First-principles data

[r²SCAN] rhombohedral SnHfCd2O6 (R3): V/N = 12.6 Å³/atom
[r²SCAN] tetragonal magnesium indium selenide (MgIn2Se4) (I-42m), ε_biax = -0.8% in the (110) plane: V/N = 28.4 Å³/atom
[r²SCAN] BaPdCuGa (R3m), -1.5% biaxial strain in the (0001) plane: V/N = 22.9 Å³/atom
[PET-OMat-S (machine-learned potential)] scheelite-type scandium vanadate, ε_biax = +1.5% in the (001) plane: V/N = 11.0 Å³/atom; vs measured: unstrained ScVO4 (I41/amd): volume 11.72 Å³/atom (diffraction)
[GGA-PBEsol] YTlSSe (P-6m2): V/N = 26.3 Å³/atom
[HSE06+D3] rhombohedral CaPS3 (R-3): V/N = 24.3 Å³/atom
[r2SCAN+rVV10+SOC] rhombohedral AlGa2B2N5 (R3m): V/N = 8.9 Å³/atom
[GGA-PBEsol] trigonal ordered In0.5Al0.5P0.25As0.75 (P3m1), ε_biax = -1.2% in the (10-10) plane: V/N = 24.3 Å³/atom
[HSE06] trigonal Al2NP (P3m1), at 3 gigapascals: V/N = 14.6 Å³/atom
[PET-MAD-S 1.6 (machine-learned potential)] In4As2PSb (I-4): V/N = 29.2 Å³/atom
[MACE-MPA-0 (machine-learned potential)] cubic Co4AlTi (F-43m): V/N = 12.1 Å³/atom
[GGA-PBEsol] orthorhombic Al2GaN3 (Immm): V/N = 8.7 Å³/atom
[SevenNet-l3i5 (machine-learned potential)] rhombohedral GaCu2Ba (R-3m): V/N = 23.1 Å³/atom
[r²SCAN] ZrSc2Pt3Pd3In3 (Imm2), -1% biaxial strain in the (100) plane: V/N = 17.4 Å³/atom
[r2SCAN+SOC] monoclinic Pd3AgNb8 (C2/m): V/N = 17.0 Å³/atom
[GGA-PBEsol] tetragonal ordered Sc0.75Al0.25N (I4/mmm), ε_biax = -1% in the (001) plane: V/N = 10.4 Å³/atom
[r²SCAN] tetragonal Ni2RhTa (I4/mmm): V/N = 12.9 Å³/atom
[PET-MAD-S 1.6 (machine-learned potential)] hexagonal lead(II) telluride (PbTe) (P63/mmc): V/N = 35.5 Å³/atom; vs measured: PbTe (Fm-3m): volume 29.18 Å³/atom (diffraction)
[r2SCAN+rVV10+SOC] tetragonal InAu2Zr3 (P4/mmm): V/N = 20.0 Å³/atom
[LAK] orthorhombic PtMo (Pmma), +0.5% axial strain in the [001] direction: V/N = 15.7 Å³/atom
[WC] orthorhombic PbSn3Se2Te2 (Fmm2): V/N = 30.1 Å³/atom
[rVV10] orthorhombic chlorosilane (SiH3Cl) (Cmc21), at 4 gigapascals: V/N = 12.4 Å³/atom
[r²SCAN] V4Au (I4/m): V/N = 13.9 Å³/atom
[HSE12s] orthorhombic AlGaCuZr (Pmmm): V/N = 16.3 Å³/atom